crystal; space group; system; theory; result; measured
NaLiMoO₄; No. 74; -; r2SCAN meta-GGA; "calculated density 3.74 g/cm^3; cohesive energy 5.05 eV/atom"; -
Li₂Cu₃MgO₆; No. 2; -; r2SCAN meta-GGA; atomic volume 9.5 Å³ per atom; -
FeOsIr; Amm2; -; r2SCAN meta-GGA; atomic volume 13.4 Å³ per atom; -
Rb2ScGaF6; Fm-3m; -; HSE06 hybrid DFT; calculated lowest direct bandgap 5.49 eV; -
ScTe; No. 194; NSP calculation; r2SCAN meta-GGA; E_f -1.32 eV/atom; -
LiOH·2H₂O; No. 1; -; r2SCAN+rVV10; atomic volume 7.0 Å³ per atom; -
TlGaSn₂Se₆; No. 1; -; r2SCAN meta-GGA; calculated lowest direct bandgap 2.10 eV; TlGaSn2Se6 (trigonal, R3): band gap 1.86 eV
VBO3; C2/c; -; DFT (PBE); net magnetization 0.00 μB/atom; VBO3 (R-3c): saturation moment per atom 0.362 μB (single crystal, static magnetisation)
LiYSn; No. 189; -; r2SCAN meta-GGA; "modulus of elasticity in shear 40 GPa; Young's modulus E 96 GPa"; -
NaY3SiS7; P63; -; r2SCANh; E_f -1.89 eV/atom; -
La₂MnTcO₆; No. 148; -; r2SCAN+U; atomic volume 12.9 Å³ per atom; -
Ca₂CuAlSi₂; No. 59; -; DFT (PBE); "calculated density 2.95 g/cm^3; E_compound − E_competing phases 21 meV atom⁻¹; cohesive energy 3.75 eV/atom; DOS at EF 0.30 per eV per atom"; -
Sc(CN2)Cl; Pmma; -; r2SCAN meta-GGA; atomic volume 17.0 Å³ per atom; -
GaOCl; Pnnm; -; rev-vdW-DF2; E_f -1.59 eV/atom; -
LaY₂Pd; No. 62; -; DFT (PBE); "calculated density 5.96 g/cm^3; E_compound − E_competing phases 17 meV atom⁻¹; cohesive energy 4.53 eV/atom; DOS at EF 1.21 per eV per atom"; -
NaRhIrSb₂; No. 129; -; r2SCAN meta-GGA; E_f -0.36 eV/atom; -
K₂CaZrSe₄; No. 12; gap: HSE06; the Bethe-Salpeter equation (on r2SCAN's bands); "Eb^BSE (lowest singlet exciton) 0.381 eV; splitting between the lowest singlet and the lowest bright exciton 0.000 meV"; -
Na₂SnSe₂S; No. 9; -; r2SCAN+rVV10; atomic volume 25.8 Å³ per atom; -
Cs₂ZnF₄; No. 139; -; r2SCAN meta-GGA; E_f -2.84 eV/atom; -
NpB₂; No. 191; -; the Hubbard-I limit (on PBEsol, with multiplets scaled as the lanthanides' are); "valence of the f ion in the Hubbard-I limit 4; energy cost of promoting an electron from the occupied bands into the f states within Hubbard-I 0.5 eV"; -
N2S3Cl2; P21; -; r2SCAN+D4; atomic volume 21.4 Å³ per atom; -
Sc₂Rh₅AlB₂; No. 127; -; r2SCAN meta-GGA; calculated bandgap energy 0.00 eV; -
NaLa(CO₃)₂; No. 26; -; PBE0; atomic volume 12.1 Å³ per atom; -
PbAuCl₂F; No. 67; -; HSE06 hybrid DFT; calculated bandgap energy 2.76 eV; -